Simulation summary

crystal	symmetry	functional	ΔEf [eV atom⁻¹]	measured
monoclinic Ca3Y2O6	C2/m	r2SCAN	-3.42	-
tetragonal CaIr2Al2	P4/nmm	PBE	-0.75	-
orthorhombic La2Rh2Ga	Immm	r2SCAN	-0.82	-
trigonal indium(III) oxide	P-3m1	r2SCAN+rVV10	-1.75	In2O3 (Ia-3): formation enthalpy -1.919 eV/atom (298 K, Kubaschewski thermochemical tables)
monoclinic Pb3O2Se	C2/m	r2SCAN	-0.99	-
antiperovskite La3SnN	-	r2SCAN	-1.15	-
La3IrIn	Pm-3m	PBE	-0.44	-
tetragonal RaRh2Si2	I4/mmm	PBE	-0.78	-